With DFT (PBEsol), we obtain for rock-salt CdTe (space group Fm-3m) a mean atomic volume of 27.1 Å³ per atom. Experiment gives CdTe (F-43m) a volume of 34.01 Å³/atom (diffraction).